When CsZnTlF4 [#107] (+3% uniaxial strain along [001]) is calculated with HSE06+BSE, the E_b (lowest direct exciton) is 0.992 eV, the E_opt (first bright exciton) is 4.742 eV and the n_BSE(589 nm) is 1.821.
We ran HSE06 on InGa4Al3P8 [#160] and found that its atomic volume is 21.1 Å³/atom.
We ran PBEsol on NiSbTe [Pmn21] and found that its softest optical mode frequency at q = 0 (negative if unstable) is 81.27 cm-1, its EPC constant λ is 0.320 and its average distance an electron travels between collisions at 300 K is 8.413 nm.
When In5P2Sb3 [R3m] is calculated with rev-vdW-DF2, the calculated E_gap is 0.00 eV.
We ran HSEsol on ZnAlAsS [#160] (+3% biaxial strain in the (10-10) plane) and found that its calculated minimum direct band gap is 1.716 eV.
When kotulskite (palladium monotelluride) is calculated with PET-MAD-S 1.6 (machine-learned potential) (remark: without LO-TO splitting), the highest optical phonon frequency at Γ is 156 cm-1.
When Ca2NiCu [#38] is calculated with HSE06, the electronic density of states near the Fermi level (within about 0.2 eV) is 0.446 states/eV per atom and the average electron speed at the Fermi level is 4.931 10⁵ m/s.
We ran PBEsol on beta-MoB [Cmcm] and found that its electronic density of states near the Fermi level (within about 0.2 eV) is 0.444 states/eV per atom and its average electron speed at the Fermi level is 5.877 10⁵ m/s.
When Au2AgIn [#139] is calculated with HSE06, the calculated E_gap is 0.00 eV.
When ordered AlSe0.75S0.25 [#8] is calculated with BEEF-vdW, the heat of formation is -0.77 eV/atom.
When BaCaAuAg [#38] is calculated with r²SCAN, the electronic density of states near the Fermi level (within about 0.2 eV) is 0.626 states/eV per atom, the average electron speed at the Fermi level is 4.614 10⁵ m/s, the Drude plasma energy ħω_p averaged over directions is 3.836 eV and the orientationally averaged ρλ figure of merit is 18.44 10⁻¹⁶ Ω m².
We ran HSE06 on CaWS4 [#88] and found that its calculated minimum direct band gap is 1.790 eV.
We ran r²SCAN on TiWAl [#63] (on the lattice of VWAl) and found that its EPC constant λ is 0.706 and its average distance an electron travels between collisions at 300 K is 3.499 nm.
When KLiZnS2 [I-4m2] is calculated with LDA, the heat of formation is -1.31 eV/atom.
When AuInAg2 [#99] is calculated with PBEsol (remark: without LO-TO splitting), the highest optical phonon frequency at Γ is 157 cm-1.
We ran SevenNet-0 (machine-learned potential) on VPd2Au [P4/mmm] (remark: without LO-TO splitting) and found that its highest optical phonon frequency at Γ is 229 cm-1.
When SrPt3Ga2 [#191] is calculated with PBEsol, the room-temperature resistivity is 10.1 μΩ-cm.
When perovskite Ti3AlC (+2.25% uniaxial strain along [110]) is calculated with HSEsol, the calculated E_gap is 0.00 eV.
When Ru2ZnAl3 [Cmmm] is calculated with r²SCAN, the electronic density of states near the Fermi level (within about 0.2 eV) is 0.340 states/eV per atom, the Drude plasma energy ħω_p averaged over directions is 4.645 eV and the orientationally averaged ρλ figure of merit is 14.04 10⁻¹⁶ Ω m².
When NbAgRu [#194] is calculated with HSE06, the atomic volume is 16.0 Å³/atom.
We ran HSE03+SOC on Ta9Sn2Pb [#12] (-3.6% biaxial strain in the (100) plane) and found that its electronic density of states near the Fermi level (within about 0.4 eV) is 0.783 states/eV per atom, its strain energy E_s is 30.65 meV/atom and its average in-plane normal stress (+ tensile, − compressive) is -4.555 GPa.
We ran PBEsol on Sc2CSb [#194] and found that its softest optical mode frequency at q = 0 (negative if unstable) is 60.59 cm-1.
When BaPdIn [P-6m2] is calculated with PBEsol, the c-axis resistivity–mean free path product is 19.08 10⁻¹⁶ Ω m².
When Mg2Sc2Ag3 [#166] is calculated with PBEsol, the heat of formation is -0.20 eV/atom.
We ran HSE06 on MgAlSiN3 [#4] and found that its atomic volume is 10.5 Å³/atom.
We ran PET-OMAD-S (machine-learned potential) on α-Ti [P63/mmc] and found that its bulk modulus K is 109 GPa. Measurements on it find a bulk modulus of 108 GPa (polycrystal, 293 K).
We ran PBEsol on LuTaN2O [Pmc21] and found that its softest optical mode frequency at q = 0 (negative if unstable) is 73.24 cm-1, its one-third of the trace of the high-frequency dielectric tensor is 8.783 and its directionally averaged long-wavelength refractive index is 2.963.
When Sr2NbO4 [#139] is calculated with AM05, the electronic density of states near the Fermi level (within about 0.2 eV) is 0.416 states/eV per atom.
We ran PBEsol on zinc-blende cadmium selenide and found that its atomic volume is 28.2 Å³/atom. In the lab, CdSe (P63mc) shows a volume of 28.05 Å³/atom (diffraction).
When Au2HgSiS3Se [#8] is calculated with r²SCAN, the harmonic average of the effective mass of holes over crystal directions is 0.453 m₀.
When V4IrAu [#123] is calculated with HSE06 (remark: without LO-TO splitting), the highest optical phonon frequency at Γ is 303 cm-1.
When ordered Mg0.5Zn0.5O [#59] (+1% biaxial strain in the (100) plane) is calculated with r²SCAN, the κ_l,avg (300 K) is 11.74 W/(m·K) and the direction-averaged lattice contribution to the thermal conductivity at 300 K with every element isotopically pure is 11.91 W/(m·K).